Simulation summary

r2SCAN run on Cs3Na2TlV2O8 (Pm) finished: average volume per atom = 19.0 A^3/atom
PBEsol run on cubic InZr₃Se₄ (No. 221) finished: average volume per atom = 21.1 A^3/atom
HSE06 run on cubic BaLaAlTiO₆ (No. 216) finished: average volume per atom = 11.7 A^3/atom
r2SCAN run on hexagonal ZnSc₃N₂ (No. 194) finished: average volume per atom = 14.3 A^3/atom
PBEsol run on rhombohedral Sr₂Y₃N₄ (No. 166) finished: average volume per atom = 18.2 A^3/atom
r2SCAN run on hexagonal Hf₂NiAs₂ (No. 194) finished: average volume per atom = 16.9 A^3/atom
HSE06 run on monoclinic Na₂CaCrRe₂B₉P₁₅ (No. 8) finished: average volume per atom = 13.6 A^3/atom
r2SCAN run on tetragonal CoRuP (No. 129) finished: average volume per atom = 12.6 A^3/atom
r2SCAN run on Tm15H4O15F11 (P3m1) finished: average volume per atom = 12.2 A^3/atom
r2SCAN run on tetragonal GdMnNi₂Sb₂ (No. 122) finished: average volume per atom = 19.7 A^3/atom
r2SCAN run on trigonal Hf₂(CN₂)N₂ (No. 164) finished: average volume per atom = 12.3 A^3/atom
r2SCAN run on tetragonal NaInSn₂P₄ (No. 82) finished: average volume per atom = 26.4 A^3/atom
r2SCAN run on orthorhombic NaCaI₃ (No. 70) finished: average volume per atom = 39.8 A^3/atom
r2SCAN run on cubic NaGeB₃ (No. 205) finished: average volume per atom = 12.2 A^3/atom
r2SCAN run on monoclinic Hf₃NiGe₃ (No. 12) finished: average volume per atom = 16.9 A^3/atom
r2SCAN run on hexagonal Y₃Si₅ (No. 189) finished: average volume per atom = 19.9 A^3/atom
r2SCAN run on SrO2 (Immm) finished: average volume per atom = 15.2 A^3/atom; vs expt.: SrO2 (I4/mmm): volume 13.76 Å³/atom (diffraction)
r2SCAN run on monoclinic Cu₂ZnSiTe₃S (No. 8) finished: average volume per atom = 24.2 A^3/atom
r2SCAN run on AgNi4O5 (C2/m) finished: average volume per atom = 9.7 A^3/atom
r2SCAN+rVV10 run on monoclinic zinc iodate (No. 4) finished: average volume per atom = 14.2 A^3/atom
r2SCAN run on rhombohedral NaTaO₂ (No. 160) finished: average volume per atom = 10.9 A^3/atom
r2SCAN+rVV10 run on SrBeI4 (Pnna) finished: average volume per atom = 35.7 A^3/atom
r2SCAN run on OsPtP4 (P21) finished: average volume per atom = 15.6 A^3/atom
r2SCAN run on rhombohedral Pd₅BH₄ (No. 166) finished: average volume per atom = 9.8 A^3/atom